{"compound": "zinc telluride", "space_group": "P6422, #181", "system": "-1.2% (11-20) biaxial strain", "method": "bond-order (force field)", "remark": "doubtful: it relaxed to a cell whose proportions differ from the given one's by over 8%; without LO-TO splitting", "ω_max(Γ) [cm-1]": 256, "experiment": "unstrained ZnTe (F-43m): highest zone-centre phonon 176.8 cm⁻¹ (inelastic neutron scattering at room temperature)"}
{"compound": "BaAuO2", "space_group": "P63/mmc", "system": "+3.38% shear strain between [0001] and [11-20]", "method": "r2SCAN", "remark": "without LO-TO splitting", "ω_max(Γ) [cm-1]": 695}
{"compound": "Ba6SiGeO2", "space_group": "Imm2, #44", "system": "at 2 GPa", "method": "SevenNet-l3i5 (machine-learned potential)", "remark": "without LO-TO splitting", "ω_max(Γ) [cm-1]": 246}
{"compound": "Si3C", "space_group": "C2/m, #12", "method": "r2SCAN", "remark": "without LO-TO splitting", "ω_max(Γ) [cm-1]": 680}
{"compound": "TaMoPd10", "space_group": "C2/m, #12", "method": "PET-OMat-S (machine-learned potential)", "remark": "without LO-TO splitting", "ω_max(Γ) [cm-1]": 218}
{"compound": "SrPdTe", "space_group": "P-6m2", "method": "PBEsol", "remark": "without LO-TO splitting", "ω_max(Γ) [cm-1]": 169}
{"compound": "Co3PtN", "space_group": "Pm-3m", "method": "HSE06", "remark": "without LO-TO splitting", "ω_max(Γ) [cm-1]": 619}
{"compound": "Pd5Sn7", "space_group": "I4mm", "method": "SevenNet-l3i5 (machine-learned potential)", "remark": "without LO-TO splitting", "ω_max(Γ) [cm-1]": 180}